DFT results

[DFT-PBEsol] trigonal sodium strontium selenide (Na2SrSe2) [P-3m1]: static dielectric constant = 9.3
[DFT-PBEsol] monoclinic CdSiGeO5 [C2/c]: static dielectric constant = 12.2
[DFT-PBEsol] orthorhombic PbMg3SSe3 [Pmm2]: static dielectric constant = 9.5
[DFT-PBEsol] La2NbAsO8 [I-4m2], +1% biaxial strain in the (100) plane: static dielectric constant = 12.6
[DFT-PBEsol] monoclinic Ag2CdSiS3Te [Cm] (remark: doubtful): static dielectric constant = 11.2
[DFT-PBEsol] Sc2ZnSnO6 [R3]: static dielectric constant = 17.7
[DFT-r2SCAN] Zn3CdSSe2Te [P1], +1.6% uniaxial strain along [001], other dimensions held: static dielectric constant = 10.2
[DFT-PBEsol] tetragonal Rb2AsOF5 [I4mm], -0.5% biaxial strain in the (110) plane: static dielectric constant = 5.7
[DFT-r2SCAN] cubic mercury magnesium telluride (HgMg3Te4) [P-43m]: static dielectric constant = 10.1
[PBEsol+D3(BJ)] cubic Rb2SCl6 [Fm-3m], +0.5% uniaxial strain along [111]: static dielectric constant = 8.1
[DFT-PBEsol] monoclinic rubidium lithium cadmium oxide (RbLiCdO2) [C2/m]: static dielectric constant = 9.7
[DFT-r2SCAN] LT-ZrMo2O8: static dielectric constant = 11.8
[DFT (LDA)] orthorhombic Mg3CdTe2S2 [Cmm2]: static dielectric constant = 8.3
[r²SCAN+D3(BJ)] tetragonal lithium silver gallium selenide (LiAgGa2Se4) [I-4]: static dielectric constant = 8.9
[DFT-r2SCAN] SrCaNBr [R-3m]: static dielectric constant = 13.2
[DFT-r2SCAN] CuCNS [P63mc], -1% biaxial strain in the (10-10) plane: static dielectric constant = 5.3
[DFT-PBEsol] monoclinic rubidium calcium thorium oxide (Rb2CaThO4) [P2/m], +3.6% biaxial strain in the (010) plane: static dielectric constant = 19.2
[DFT-PBEsol] rhombohedral MgZn3SeTe3 [R3m]: static dielectric constant = 10.3
[DFT (LDA)] trigonal AlSiCN [P3m1], +2.4% biaxial strain in the (0001) plane, other dimensions held: static dielectric constant = 10.3
[DFT-r2SCAN] MgCdPbZnSe4 [I-4]: static dielectric constant = 10.4
[DFT-r2SCAN] monoclinic lead oxide (Pb2O3) [P21/c], at 4 GPa: static dielectric constant = 28.3 [lab value: Pb2O3 (P21/c) at ambient pressure: static permittivity 15 (powder, 300 K, dielectric measurement)]
[DFT-PBEsol] monoclinic zinc cadmium selenide (ZnCd2Se3) [Cc] (remark: doubtful): static dielectric constant = 11.3
[DFT-PBEsol] hexagonal BiTeF [P63mc], -1% biaxial strain in the (0001) plane: static dielectric constant = 29.3
[DFT-PBEsol] monoclinic GaAlInB2N5 [Cm]: static dielectric constant = 14.1
[DFT-r2SCAN] CsRbLi2Hg2Te4 [Cmm2]: static dielectric constant = 10.0
[DFT-PBEsol] rhombohedral sodium lutetium iodide (Na3LuI6) [R3]: static dielectric constant = 7.6
[DFT-PBEsol] rhombohedral strontium magnesium selenide (Sr4MgSe5) [R-3m]: static dielectric constant = 13.1
[DFT-r2SCAN] orthorhombic Ba2SeS2 [Cmc21]: static dielectric constant = 17.8
[DFT-PBEsol] orthorhombic lanthanum tantalum oxide (LaTaO4) [Cmc21], +1% uniaxial strain along [010]: static dielectric constant = 46.5 [lab value: unstrained LaTaO4 (monoclinic P21/c): static permittivity 21.2 (ceramic, 300 K, infrared reflectivity fit)]
[DFT-r2SCAN] cubic barium aluminum tantalum oxide (Ba2AlTaO6) [Fm-3m]: static dielectric constant = 24.3
[DFT-PBEsol] Ruddlesden–Popper NaLaTiO4: static dielectric constant = 26.9
[DFT-PBEsol] monoclinic lithium lead sulfide (Li2Pb2S3) [C2/m] (remark: doubtful): static dielectric constant = 37.8